Calculated properties

With MACE-MPA-0 (machine-learned potential), we obtain for Ti4O (Pm-3m) a bulk modulus K of 141 GPa.

With DFT (PBEsol), we obtain for AgCdI3 (C2/m) a bulk modulus K of 15 GPa.

Calculations on CuAl5 (Pmmm) with EAM (force field) yield a bulk modulus K of 90 GPa.

With MACE-MPA-0 (machine-learned potential), we obtain for Na2LaYSe4 (P2/m) a bulk modulus K of 33 GPa.

Experiment gives ScAlO3 (Pnma) a bulk modulus of 218 GPa (isothermal equation of state from diffraction to 5.2 GPa). Calculations on ScAlO3 (R-3) with PET-OMat-S (machine-learned potential) yield a bulk modulus K of 194 GPa.

With DFT (PBEsol), we obtain for Ga4Al2PSb5 (P3m1) a bulk modulus K of 56 GPa.

Calculations on ordered HgSe0.4Te0.6 (R3m) with PET-MAD-S 1.6 (machine-learned potential) yield a bulk modulus K of 41 GPa.

With MACE-MPA-0 (machine-learned potential), we obtain for Ta4Mo (R-3m) a bulk modulus K of 224 GPa.

With DFT (PBEsol), we obtain for LaYRu2Ge2Si4 (Amm2) a bulk modulus K of 123 GPa.

Calculations on Ti3Ir (Cmcm) with DFT (PBEsol) yield a bulk modulus K of 177 GPa.

Calculations on LiTiPdTl (F-43m) with DFT (PBEsol) yield a bulk modulus K of 115 GPa.

Calculations on Ba2SnO4 (Fddd) with DFT (PBEsol) yield a bulk modulus K of 67 GPa.

Calculations on Cs2Li2SnO4 (C2/m) with SevenNet-l3i5+D3(BJ) (machine-learned potential) yield a bulk modulus K of 65 GPa.

Calculations on NbCu2Al (P4mm) with DFT (PBEsol) yield a bulk modulus K of 160 GPa.

Calculations on Ti7Cr (Cmmm) with DFT (PBEsol) yield a bulk modulus K of 122 GPa.

Calculations on Mg3Ru (P63/mmc) with DFT (PBEsol) yield a bulk modulus K of 77 GPa.

With Stillinger-Weber (force field), we obtain for ordered Cd0.4Hg0.6Te (R3m) a bulk modulus K of 42 GPa.

Calculations on MgBi2O6 (P-31m) with rev-vdW-DF2 yield a bulk modulus K of 103 GPa.

Calculations on MgCd2S3 (Immm) with DFT (PBEsol) yield a bulk modulus K of 83 GPa.

Calculations on MgBi2F8 (C2/m) with rVV10 yield a bulk modulus K of 76 GPa.

Calculations on Ga5AlAs4Sb2 (Pmm2) with hybrid DFT (HSE06) yield a bulk modulus K of 65 GPa.

With MACE-MPA-0 (machine-learned potential), we obtain for Pb6STe5 (C2/m) a bulk modulus K of 39 GPa.

With DFT (PBEsol), we obtain for ordered Zn0.75Hg0.25S0.25Se0.25Te0.5 (Cm) a bulk modulus K of 56 GPa.

Calculations on ordered In0.4Al0.6P (I-4m2) with GFN1-xTB (tight binding) yield a bulk modulus K of 69 GPa.